- Mn2Te2Se in P63/mmc: HSE06+D3 atomic volume 22.5 Å3/atom
- Ca4TiSi4O14·5H2O in P1: r²SCAN+rVV10 atomic volume 9.8 Å3/atom
- TiCr3Al2(11-20) surface in P-3m1: r²SCAN E_surf 1.73 J m⁻²
- BeB2O4 in Pmn21: r²SCAN shear modulus of elasticity 157 GPa, E 377 GPa
- Mn3CuPo4(110) surface in I-42m, NSP calculation: r²SCAN E_surf 0.32 J m⁻²
- Zr2CrAg in Fm-3m: r²SCAN magnetic moment per atom 0.57 μB/atom
- CsNa5Te3 in P4_2/mnm: HSEsol formation enthalpy -0.98 eV/atom
- PdHf2O6 in Pnma: PET-MAD, harmonic, on a structure that the potential relaxed and DFT didn't lowest Γ-point optical phonon frequency from a machine-learned potential (negative if imaginary) 79 cm⁻¹, ML-potential frequency of the top Gamma-point phonon excluding the LO shift 763 cm⁻¹, lowest cell-doubling zone-boundary phonon frequency (MLIP, imaginary modes shown as negative) 47 cm⁻¹, imaginary soft-mode frequency from an ML potential (most negative value, 0 if none) 0 cm⁻¹, MLIP maximum phonon frequency 770 cm⁻¹, mean phonon frequency ⟨ω⟩ (MLIP) 385 cm⁻¹
- Ni3(PO4)2 in R-3m: r²SCAN+U shear modulus of elasticity 87 GPa, E 225 GPa
- Sc3FeCo2 in P4/mmm: r²SCAN atomic volume 16.1 Å3/atom
- Sc7Zr2S11 in P-1: r²SCAN+rVV10 formation enthalpy -2.14 eV/atom
- wadeite-type K2TiSi3O9: HSE formation enthalpy -2.84 eV/atom; vs measured: formation enthalpy = -4395.1 kJ/mol, or -3.0368 eV/atom (wadeite, 298 K, drop-solution calorimetry)
- Co3Au in P3: r²SCAN maximum atomic magnetic moment μ_max 2.04 Bohr magnetons, magnetization 1.27 T, magnitude of the spin polarisation P at the Fermi energy 55 %, energy change from FM to the most stable non-FM ordering 23 meV per magnetic atom
- Sn2C in P-6m2, NSP calculation: r²SCAN atomic volume 28.4 Å3/atom
- BaAg2SiS4 in I-42m: HSE calculated Eg^dir 2.58 eV; vs measured: smallest direct gap = 2.7 eV (powder, diffuse reflectance)
- Co2PdZn2 in I4/mmm: GGA-PBEsol crystallographic density Dx 9.65 g/cm3, energy relative to competing phases 62 meV/atom, density of states at the Fermi level 0.72 per eV per atom